When body-centered cubic V is calculated with GGA-PBEsol, the cell volume per atom is 13.0 Å3/atom. In the lab, it shows a volume of 13.88 Å³/atom (diffraction).
When MgCdHgO3 (#36) is calculated with PET-OMat-S (machine-learned potential), the cell volume per atom is 15.8 Å3/atom.